Simulation summary

Within r2SCAN, cubic Laves phase LaRh2 is found to have an E_form of -0.73 eV per atom.
Cs2HgSe8Sn3 (P212121) was studied in optB86b-vdW, where its mean atomic volume equals 33.2 Å3/atom. In the lab, it shows a volume of 33.20 Å³/atom (293 K, diffraction).
Within r²SCAN+rVV10, sodium tetrahydroborate (NaBH4) (P42/nmc) is found to have an E_form of -0.39 eV per atom. In the lab, NaBH4 (Fm-3m) shows a formation enthalpy of -189 kJ/mol (298 K).
manganese germanium diarsenide (MnGeAs2) (I-42d) was studied in LAK, where its mean atomic volume equals 24.9 Å3/atom.
Heusler AlHfNi2 was studied in r²SCAN+D4, where its magnetization M equals 0.00 μ_B/atom.
Within r²SCANh, L12 scandium trialuminide (Pm-3m) is found to have a rigidity modulus μ of the isotropic aggregate of 82.4 GPa, a polycrystalline elastic modulus E of 192 GPa, an isotropic Poisson's ratio of 0.166, a C11 of 204 GPa, a C12 of 41.9 GPa and a C13 of 41.9 GPa. When ScAl3 (Pm-3m) is measured, the shear modulus is 68 GPa, the Young's modulus is 166 GPa (295 K) and the Poisson's ratio is 0.22 (L1_2, 298 K).
Within r²SCANh, wurtzite magnesium telluride is found to have an E_form of -1.11 eV per atom. When it is measured, the formation enthalpy is -209.3 kJ/mol (wurtzite, 298 K).
Within r2SCAN, barium zinc oxysulfide (BaZnOS) (Cmcm) is found to have an E_form of -2.06 eV per atom.
AlCTi2 MAX phase (P63/mmc) was studied in r2SCAN, where its unit-cell parameter c equals 13.707 Å. Measurements on AlCTi2 (P63/mmc) find a = 3.06, c = 13.62 Å (H phase, Cr2AlC type).
Within r²SCAN+U, iron(II) aluminate (FeAl2O4) (Fd-3m) (remark: in its own antiferromagnetic order) is found to have a magnetization M of 0.00 μ_B/atom.
rocksalt terbium mononitride was studied in optB88-vdW, where its a-axis lattice constant equals 4.934 Å. When TbN (Fm-3m) is measured, a = 4.92 Å.
Within MS2, FeTi (Pm-3m) is found to have a mean atomic volume of 12.7 Å3/atom. Experimentally, FeTi (Pm-3m) has a volume of 13.18 Å³/atom (diffraction).
rutile chromium dioxide (P42/mnm) was studied in MS2, where its longitudinal velocity of sound equals 9.21 km/s, its shear-wave speed equals 4.98 km/s and its θD equals 768 K.
ZrSnS3 (Pnma) was studied in rev-vdW-DF2 (remark: without LO-TO splitting), where its highest Γ-point phonon frequency equals 328 cm-1. In experiments on it, the highest zone-centre phonon is 331.5 cm⁻¹ (single crystal, 5 K, Raman).
m-lithium metazirconate was studied in r²SCAN0, where its mean atomic volume equals 10.0 Å3/atom.
Within B3LYP, chalcopyrite CdSiAs2 (I-42d) (on the r2SCAN structure) is found to have a theoretical direct gap Eg^dir of 1.61 eV. In experiments on it, the band gap is 1.55 eV (chalcopyrite).
Within PBE0, Al2Co3O12Si3 garnet is found to have a bulk modulus B0 of 182 GPa.
spinel FeO4V2 was studied in BEEF-vdW, where its magnetization M equals 0.00 μ_B/atom. As measured, FeO4V2 (Fd-3m) has a saturation moment per atom of 0.151 μB (spinel).
MnP-type NiSi (Pnma) was studied in PBE, where its C33 equals 230 GPa, its C44 equals 106 GPa and its C66 equals 126 GPa.
beta-dimolybdenum nitride was studied in r²SCANh, where its E_form equals -0.29 eV per atom. Experiment gives Mo2N (I41/amd) a formation enthalpy of -81.9 kJ/mol (at 298 K, by combustion calorimetry).
Within BLYP, Co2Na7O6 (C2/c) is found to have a mean atomic volume of 15.0 Å3/atom. Measurements on it find a volume of 14.47 Å³/atom (diffraction).
aluminum triiodide (AlI3) (P21/c) was studied in B3LYP (remark: it relaxed far from the starting structure), where its a-axis lattice constant equals 14.243 Å, its cell parameter along the b axis equals 10.312 Å, its unit-cell parameter c equals 19.012 Å and its angle between the a and c axes equals 111.42 degrees.
cubic rubidium manganese trifluoride was studied in PBE+U, where its electronic part of the relative permittivity (εel) equals 2.36. In experiments on it, the electronic permittivity is 2.09 (single crystal, infrared reflectivity at room temperature).
Heusler GaMnRu2 was studied in r2SCAN, where its mean atomic volume equals 13.2 Å3/atom.